Simulation summary

Ti5Nb [Cm] by MACE-MPA-0 (machine-learned potential) → formation energy 0.0 eV per atom
NbMoS2Se2 [P3m1], neutral F interstitial, under -0.8% of biaxial strain in the (0001) plane, 24-atom cell by GFN1-xTB (tight binding) → density of states within about 0.4 eV of the Fermi level 0.344 states/eV per atom
tetragonal HfTiN$_{2}$ [P4/mmm, No. 123], (110) surface plane, 6.5 Å thin film by DFT-PBEsol → work function 2.4 eV
HgZn4Te5 [I-4], Cd substituting for Hg, 1 in 4 by HSE06@PBE → theoretical widest gap near the Fermi level 1.830 eV, theoretical gap between filled and empty levels 1.830 eV
orthorhombic CdBiS$_{2}$Cl [Pnma, No. 62] by MACE-MPA-0+D3(BJ) (machine-learned potential) → volume 24 Å³ per atom; vs experiment: volume 23.76 Å³/atom (293 K, diffraction)
1T-HfS2 [P-3m1] by hybrid DFT (HSE06) → theoretical band gap 1.9 eV; vs experiment: band gap 1.96 eV
orthorhombic Ru$_{2}$IrAg [Pmmm, No. 47] by PET-OMAD-S (machine-learned potential) → formation energy 0.4 eV per atom
alpha-tungsten silicide, tin incorporated on the silicon sublattice ($\mathrm{Sn_{Si}}$), on 1 of 18 sublattice sites by DFT (r2SCAN) (remark: doubtful: it includes the strain energy of another functional's geometry) → substitution energy 2.3 eV
cubic gallium monophosphide, (110) surface plane, 3.9 Å thin film by PET-OMAD-S+D3(BJ) (machine-learned potential) → surface energy 1.0 J/m²; vs experiment: surface energy 1.9 J/m² (zinc-blende, (110) face)
RuCuAl4 [I422], neutral H interstitial, 24-atom cell, from the pure elements by DFT-PBEsol → formation energy 0.2 eV
cubic SrPb$_{3}$ [Pm$\bar{3}$m, No. 221] by DFT-PBE → volume 32 Å³ per atom; vs experiment: SrPb3 (P4/mmm): volume 30.84 Å³/atom (diffraction)
SrLi4CTe [R3m], (11-20) surface, 8.5 Å film by DFT (LDA) (remark: doubtful: the cells may differ in a second way, such as a distortion that only some of them made, so their differences needn't come from the stated change) → surface energy 0.4 J/m²
tetragonal Cd$_{2}$ZnTe$_{3}$ [I$\bar{4}$m2, No. 119], (100) surface plane, 9.0 Å thin film by DFT-PBEsol → mean distance to the nearest neighbour 2.681 Å, distance between the film's outermost nuclei 7.273 Å, shortest distance between two atoms 2.584 Å
cubic CoCuAl [F$\bar{4}$3m, No. 216], (110) surface plane, 3.9 Å thin film by DFT-PBE → surface energy 1.2 J/m²
Th3ScAs4 [Pm-3m] by DFT (r2SCAN) → density 8.274 g/cm³, mean distance to the nearest neighbour 2.967 Å, lattice constant a 5.933 Å, mean distance from Th to its 6 nearest neighbours 2.967 Å, mean distance from Sc to its 6 nearest neighbours 2.967 Å
orthorhombic TaW$_{2}$Mo [Cmm2, No. 35] by EAM (force field) (remark: without LO-TO splitting) → highest zone-center phonon 240 cm⁻¹